Calculated properties

With GFN1-xTB (tight binding), we obtain for Be4Se3S (space group P-43m) (-2% biaxial strain in the (111) plane) (remark: without LO-TO splitting) an ω_max(Γ) of 664 cm-1.
Calculations on InGaAl2N4 (space group P-42m) (at p = 7.5 GPa) with optB86b-vdW (remark: without LO-TO splitting) yield an ω_max(Γ) of 696 cm-1.
With PET-MAD-S 1.6+D3(BJ) (machine-learned potential), we obtain for BiSbSe3 (space group R3m) (remark: without LO-TO splitting) an ω_max(Γ) of 203 cm-1.
Calculations on BiSbSeTe2 (space group R3m) (biaxially strained by +3.6% in the (0001) plane) with PBE+D3(BJ) (remark: without LO-TO splitting) yield an ω_max(Γ) of 157 cm-1.
With SevenNet-l3i5 (machine-learned potential), we obtain for Al3InGaN5 (space group R3m) (remark: without LO-TO splitting) an ω_max(Γ) of 832 cm-1.
Calculations on wurtzite zinc(II) selenide (space group P63mc) (biaxially strained by +3% in the (0001) plane) with PBEsol (remark: without LO-TO splitting) yield an ω_max(Γ) of 211 cm-1. In experiments on unstrained ZnSe (zincblende, F-43m), the highest zone-centre phonon is 207 cm⁻¹ (Raman scattering).
Calculations on rubidium hexafluoroantimonate (RbSbF6) (space group R-3) (keeping the RbAsF6 lattice) with PBEsol (remark: without LO-TO splitting) yield an ω_max(Γ) of 618 cm-1.
Calculations on ordered InSe0.5S0.5 (space group P-6m2) with PET-OMat-S+D3(BJ) (machine-learned potential) (remark: without LO-TO splitting) yield an ω_max(Γ) of 269 cm-1.